compound  symmetry  case  method  remark  computed electronic band gap [eV]  experiment
PbZnS2  P4mm  under an applied pressure of 3 GPa  LDA  -  0.0  -
Y2GaN3  P3m1  -  HSE06  -  2.1  -
Hg2Zn4Se3Te3  P3m1  -  HSE06  -  0.3  -
Mg2Cd3Zn3O8  P3m1  -2.4% uniaxial strain along [0001]  PBE0@PBE  -  2.4  -
LaBiAl2O6  P-3m1  -  revPBE  -  2.3  -
CsKY2Cd2N4  I-42m  +1.6% biaxial strain in the (001) plane  r²SCAN+rVV10  -  0.4  -
ZnSc2SiO6  P21/c  under +1.5% shear between [100] and [010]  PBEsol  -  4.3  -
OsTiSr2S6  I4/m  -  PW91  -  0.0  -
c-boron phosphide  -  -  GW (G₀W₀@PBE)  -  2.0  band gap 2.0 eV (298 K)
ordered GeSe0.5Te0.5  P21/m  under +3.6% shear between [010] and [100]  r2SCAN  -  0.3  -
RhSBr  Pmmn  -  PBE  -  0.0  -
CuNaO  I4/mmm  -3.6% isotropic strain within the (001) plane  r2SCAN  -  1.5  -
galena (lead(II) sulfide)  -  -  HSE06  -  0.9  band gap 0.41 eV (cubic, 298 K)
Ni3CoFe3  Cm  -  r2SCAN  -  0.0  -
spinel silicon nitride  -  -  HSE06@PBE  -  4.7  band gap 4.8 eV (cubic spinel, powder, soft X-ray absorption and emission spectroscopy)
ordered Si2.5Ge0.5P4  Pm  +3% isotropic strain within the (010) plane  PBE  -  0.0  -
FeRuBr6  -  2D sheet  HSE06  doubtful  0.0  -
ScGe2SbTe5  P3m1  -1.5% isotropic strain within the (0001) plane  rev-vdW-DF2  -  0.4  -
β-quartz-type beryllium fluoride  -  -  HSE06@PBE  -  10.3  -
Sr6SiN2S  P4/mmm  -  PBEsol  -  0.2  -
ordered In0.5Ga0.5Se  I222  -  RPBE  -  0.3  -
Ti2CN  P4/mmm  +3% biaxial strain in the (001) plane  PBEsol  -  0.0  -
Ga5InP5As  P3m1  -  revPBE  -  0.7  -
Sc2InBN4  Cm  -  r2SCAN  -  1.2  -